Computed values

Task: estimate the PBEsol result for NaSbO<sub>2</sub> (C2/c, no. 15).
Answer: volume 15 Å³ per atom

Q: What does PBEsol give for ordered Mg<sub>0.5</sub>Zn<sub>0.5</sub>Se (I-42d, no. 122)?
A: The volume is 24 Å³ per atom.

Q: What does r²SCAN+rVV10 give for Fr2AgAsCl6 (Fm-3m) (-2.4% biaxial strain in the (001) plane)?
A: The volume is 27 Å³ per atom.

Q: What does r²SCAN give for FeGe2 (I4/mcm) (+2.4% biaxial strain in the (110) plane)?
A: The volume is 15 Å³ per atom.

Task: estimate the HSE06 result for TiNiSi<sub>4</sub> (R-3m, no. 166) (uniaxial strain ε = -1.5% along [11-20]).
Answer: volume 14 Å³ per atom

Q: What does SevenNet-l3i5 (machine-learned potential) give for TiCu<sub>2</sub>Al (P4/mmm, no. 123)?
A: The volume is 14 Å³ per atom.
In the lab, TiCu2Al (Fm-3m) shows a volume of 13.66 Å³/atom (diffraction).

Q: What does HISS give for Pb2Cd2S3Te (Pm)?
A: The volume is 30 Å³ per atom.

Task: estimate the BEEF-vdW result for MoNb<sub>2</sub>N<sub>3</sub> (Cm, no. 8).
Answer: volume 11 Å³ per atom